Computed values

tetragonal MnTiH4 [P4/mmm]; GGA-PBEsol; average volume per atom 6.2 Å3/atom
cubic AgNaTe [F-43m]; HSEsol; average volume per atom 26.3 Å3/atom
tetragonal Pt3RhMg4 [P4/mmm], without spin polarization; r²SCAN; average volume per atom 15.2 Å3/atom
inverse spinel NiFe2O4 [Imma]; r2SCAN+U; average volume per atom 10.8 Å3/atom
rhombohedral YTm3O6 [R3]; GGA-PBE; average volume per atom 14.2 Å3/atom
rhombohedral Ti7F27 [R-3]; r2SCAN+U; average volume per atom 13.2 Å3/atom
trigonal CuLuTe2 [P3m1]; vdW-DF-cx; average volume per atom 26.7 Å3/atom
SiH3(NH2) [Cmc21]; r2SCAN+D4; average volume per atom 10.5 Å3/atom
Er2Si2O7 [C2/m]; r²SCAN; average volume per atom 12.7 Å3/atom [measured: Er2Si2O7 (P21/c): volume 12.69 Å³/atom (diffraction)]
orthorhombic Li5OBr3 [Imm2]; GGA-PBE; average volume per atom 18.4 Å3/atom
orthorhombic CrMn2Cs2Se4 [Ibam]; r²SCAN; average volume per atom 29.8 Å3/atom
triclinic InRbGe2Te6 [P1]; r2SCAN+rVV10; average volume per atom 36.0 Å3/atom
CsRbSe [P4/nmm]; GGA-PBE; average volume per atom 47.8 Å3/atom
RbNa3O2 [P21/m]; r²SCAN; average volume per atom 15.6 Å3/atom
Cs2SnI4 [Cmce]; r2SCAN+rVV10; average volume per atom 50.8 Å3/atom
orthorhombic NiMn [Pnma]; r²SCAN; average volume per atom 11.9 Å3/atom [measured: NiMn (P4/mmm): volume 11.89 Å³/atom (diffraction)]
orthorhombic TcRb2OF4 [Cmcm]; r²SCAN; average volume per atom 18.9 Å3/atom
HgCrF5 [C2/c]; r2SCAN+U; average volume per atom 14.1 Å3/atom
orthorhombic CrMnLu2O7 [Imma]; r2SCAN+U; average volume per atom 10.8 Å3/atom
cubic CoNa3H6 [Fm-3m]; r²SCAN; average volume per atom 9.8 Å3/atom
monoclinic La4I9Br3 [Pm]; r2SCAN+rVV10; average volume per atom 37.1 Å3/atom
Na6ZnSe4 [P63mc]; r2SCAN+rVV10; average volume per atom 23.9 Å3/atom
hexagonal zirconium ruthenium phosphide; GGA-PBE; average volume per atom 15.4 Å3/atom
monoclinic IrBC4N4 [C2/m], without spin polarization; r²SCAN; average volume per atom 14.0 Å3/atom
Li2AuSCl [Pnma]; r²SCAN; average volume per atom 22.7 Å3/atom
orthorhombic thallium oxyfluoride [Pmn21]; HSE; average volume per atom 15.2 Å3/atom
monoclinic Fe2NiF6 [C2/m]; r2SCAN+U; average volume per atom 11.2 Å3/atom
β-zinc diphosphide [P21/c]; r²SCAN; average volume per atom 19.6 Å3/atom [measured: ZnP2 (P43212): volume 19.82 Å³/atom (diffraction)]
1T-vanadium(II) chloride; HSE; average volume per atom 25.2 Å3/atom
o-yttrium manganite; r2SCAN+U+rVV10; average volume per atom 11.3 Å3/atom [measured: YMnO3 (P63cm): volume 12.41 Å³/atom (293 K, diffraction)]
rhombohedral WCd2MgO6 [R3]; HSEsol; average volume per atom 11.9 Å3/atom
monoclinic Mo5O14Cl2 [Pc]; r2SCAN+rVV10; average volume per atom 14.9 Å3/atom